DFT results

* BiSF (space group P63mc, no. 186): r²SCAN+D3(BJ) average volume per atom 21.3 Å³/atom
* CuTi4Al5 (space group P4/mmm, no. 123): PBEsol B0 122 GPa
* Pd5Cu3 (space group P4/mmm, no. 123): r²SCAN crystal density 10.96 g/cm3, avg. NN distance rNN 2.615 angstrom, a-axis lattice constant 2.742 angstrom, c lattice constant 14.56 angstrom, average of the 12 shortest interatomic distances from the Pd site 2.706 angstrom
* AuS2Cl (space group C2221, no. 20), +0.5% [100] uniaxial strain: HSE06+D3 distance from Au to its farthest first-shell neighbor 2.470 angstrom, mean lateral strain ε_lat -0.218 %
* Cu3SbSe4 (space group I-42m, no. 121), ε_biax = -0.75% in the (110) plane: BEEF-vdW near-Fermi-level density of states (DOS, window half-width ≈ 0.2 eV) 0.288 states/eV per atom
* MnFe2Al (space group P4/mmm, no. 123): PET-OMat-S (machine-learned potential) lowest zone-centre optic mode frequency (negative when imaginary) 226.8 cm-1
* Nb2Mo5 (space group C2/m): r²SCAN average of the 14 shortest interatomic distances from the Nb site 2.951 angstrom
* Al3B3Sb4As2 (space group P3m1, no. 156): HSE06 near-Fermi-level density of states (DOS, window half-width ≈ 0.4 eV) 0.029 states/eV per atom
* V3Cr4Si (space group Pmmm, no. 47): PBEsol near-Fermi-level density of states (DOS, window half-width ≈ 0.2 eV) 0.975 states/eV per atom
* Rh4LiGaGe2 (space group P4/mmm, no. 123): HSE06 (remark: doubtful: it includes the strain energy of another functional's geometry) E_f -0.81 eV per atom
* Al5N2PAs2 (space group R3m, no. 160): r²SCAN E_f -0.65 eV per atom
* Zr3Te2 (space group I4/mmm), -1.5% biaxial strain in the (001) plane: r²SCAN+D3(BJ) a-axis lattice constant 3.691 angstrom, c lattice constant 18.27 angstrom, crystal density 7.056 g/cm3, avg. NN distance rNN 2.935 angstrom, shortest Te–neighbor distance in the first coordination shell 2.903 angstrom, distance from Te to its farthest first-shell neighbor 3.064 angstrom
* MgGeO3 (space group P4mm, no. 99): r²SCAN+D3(BJ) average volume per atom 11.1 Å³/atom [experimental value: MgGeO3 (C2/c): volume = 10.88 Å³/atom (293 K, diffraction)]
* ordered Sn1.5Si1.5Pb (space group P3m1, no. 156): MACE-MPA-0 (machine-learned potential) lowest zone-centre optic mode frequency (negative when imaginary) 30.69 cm-1
* ZrFe6P4 (space group P-6m2, no. 187): SevenNet-0 (machine-learned potential) B0 169 GPa
* Sn3CuO4 (space group Amm2, no. 38): r²SCAN (remark: doubtful: it includes the strain energy of another functional's geometry) E_f -1.14 eV per atom
* FeB-type MnB (space group Pnma), spins up-down-up-down: LDA (remark: doubtful: it includes the strain energy of another functional's geometry) relative total energy (ferromagnetic start = 0) 107.2 meV per Mn atom
* ordered CuGa0.5Al0.5S2 (space group I-4, no. 82), uniaxial [110] strain of +3%, laterally clamped: PBEsol me* 0.17 m_0
* Mn2FePtPd2 (space group P4mm): MS-PBEl (remark: not the ground state) total magnetic moment per atom 2.10 Bohr magnetons per atom
* C10H8 (space group P21/c), at 1 GPa: TASK me* 3.53 m_0
* BaPb2Nb2O8 (space group R3m, no. 160): LAK (remark: doubtful: it includes the strain energy of another functional's geometry) E_f -2.62 eV per atom
* Al3HfRh8 (space group P3m1): MS-B86bl near-Fermi-level density of states (DOS, window half-width ≈ 0.4 eV) 0.796 states/eV per atom
* Hf2VWC4 (space group C2/m, no. 12): PBEsol average volume per atom 10.8 Å³/atom
* Hf2TaWCr8 (space group P-4m2, no. 115): PBEsol near-Fermi-level density of states (DOS, window half-width ≈ 0.4 eV) 0.908 states/eV per atom, modulus of rigidity (Hill average) 86.40 GPa, polycrystalline Young's modulus (Hill) 231.7 GPa, elastic stiffness constant C11 360.2 GPa, elastic stiffness constant C12 176.3 GPa, elastic stiffness constant C13 190.1 GPa
* Sn2ZrSe5Te (space group P3m1, no. 156): rev-vdW-DF2 near-Fermi-level density of states (DOS, window half-width ≈ 0.2 eV) 0.194 states/eV per atom
* Mg2ScAs2 (space group P-3m1), -3% biaxial strain in the (10-10) plane: r²SCAN+D3(BJ)-ATM near-Fermi-level density of states (DOS, window half-width ≈ 0.2 eV) 0.431 states/eV per atom, strain energy Es 15.34 meV per atom, half-trace of the in-plane stress tensor (compression negative) -4.009 GPa
* HfTiGe (space group P4/nmm), +3% biaxial strain in the (110) plane: LAK near-Fermi-level density of states (DOS, window half-width ≈ 0.2 eV) 0.758 states/eV per atom, strain energy Es 28.67 meV per atom, half-trace of the in-plane stress tensor (compression negative) 8.236 GPa
* Lu2CrAlO6 (space group P4/mmm): PBEsol (remark: not the ground state) lowest zone-centre optic mode frequency (negative when imaginary) -305.2 cm-1
* Ga3B3As4Sb2 (space group P3m1, no. 156), ε_biax = -1.2% in the (0001) plane: LDA theoretical band gap Eg 0.00 eV
* Cr3Ge (space group Fm-3m, no. 225): vdW-DF-cx (remark: doubtful: it includes the strain energy of another functional's geometry) E_f 0.05 eV per atom
* NiTe2O6F2 (space group P-3): N12 me* 0.64 m_0
* GeMg4O5 (space group I4/mmm, no. 139): r²SCAN refractive index at 589 nm 2.205, refractive index at 193 nm 2.243, absorption index k at 193 nm 0.668